{"formula": "BaFe2HfO6", "sg": "No. 146", "case": "biaxially strained by -2% in the (10-10) plane", "xc": "PBE", "theoretical electronic band gap [eV]": 0.87}
{"formula": "HFeSe2", "sg": "No. 58", "case": "biaxially strained by -2% in the (001) plane", "xc": "PBE", "theoretical electronic band gap [eV]": 0.00}
{"formula": "CoTe2", "case": "two-dimensional structure, biaxial strain ε_∥ = -1%", "xc": "PBE", "theoretical electronic band gap [eV]": 0.00}
{"formula": "Sn3Ge5Se7Te", "sg": "No. 6", "xc": "PBE0@PBE", "theoretical lowest direct band-gap energy E_dir [eV]": 1.707}
{"formula": "KNbO3", "sg": "Pm-3m", "case": "+1% biaxial strain in the (001) plane", "experimental value": "unstrained KNbO3 (cubic, Pm-3m): highest zone-centre phonon 815 cm⁻¹ (1180 K, LO3 mode, IR reflectance)", "xc": "PET-MAD-S 1.6+D3(BJ) (machine-learned potential)", "remark": "without LO-TO splitting", "highest phonon wavenumber at q = 0 (without LO–TO splitting) [cm-1]": 456}
{"formula": "SrRuO3", "sg": "I4/mcm", "case": "+2.4% biaxial strain in the (001) plane", "experimental value": "unstrained SrRuO3 (Pnma): volume 12.08 Å³/atom (diffraction)", "xc": "PBE", "mean atomic volume [Å³/atom]": 12.8}
{"formula": "scheelite SrWO4", "sg": "I41/a", "case": "+3.6% uniaxial strain along [001], other dimensions held", "xc": "optB88-vdW", "orientationally averaged effective hole mass (harmonic average) [mₑ]": 2.530}
{"formula": "GeSi3O8", "sg": "C2", "case": "+2% biaxial strain in the (001) plane", "xc": "rigid-ion Morse (force field)", "mean atomic volume [Å³/atom]": 15.3}
{"formula": "BN", "sg": "Fmm2", "case": "-1% uniaxial strain along [010]", "experimental value": "unstrained BN (phase not stated): band gap 6.4 eV (300 K, indirect)", "xc": "PBE0", "theoretical electronic band gap [eV]": 5.40}
{"formula": "FeCo2Ni", "sg": "P2/m", "xc": "PET-OMat-S (machine-learned potential)", "wavenumber of the lowest-lying optical phonon at the Brillouin zone centre (negative if imaginary) [cm-1]": 129.5}
{"formula": "Pb2SnSe3", "sg": "No. 71", "xc": "PBEsol", "mean atomic volume [Å³/atom]": 27.7}
{"formula": "Hf2GeSiO8", "sg": "No. 82", "case": "biaxially strained by +0.8% in the (001) plane", "xc": "SevenNet-l3i5 (machine-learned potential)", "mean atomic volume [Å³/atom]": 10.3}